Task: estimate the DFT-PBEsol result for RePtS2Te2 (Imm2) (+2% biaxial strain in the (100) plane).
Answer: average DOS within approximately ±0.4 eV of the Fermi level 0.473 states/eV per atom, strain energy 4.367 meV/atom and ⟨σ_∥⟩ (tension positive) 1.485 GPa

Q: What does vdW-DF give for NbRuN₂ (P6̄) (external pressure of 4.5 GPa)?
A: The average DOS within approximately ±0.4 eV of the Fermi level is 0.612 states/eV per atom.

Task: estimate the PW91 result for HfNbN2 (Pmma).
Answer: average DOS within approximately ±0.4 eV of the Fermi level 0.403 states/eV per atom

When MgMn6Sn6 (P6/mmm) is measured, the ordered moment is 2.32 μB (powder, for Mn, 2 K, neutron diffraction).
Q: What does DFT-PBE give for MgMn₆Sn₆ (P6/mmm)?
A: The average DOS within approximately ±0.4 eV of the Fermi level is 0.601 states/eV per atom, the spin polarization near the Fermi level is -29.58 % and the largest local spin magnetic moment μ_spin is 2.451 Bohr magnetons.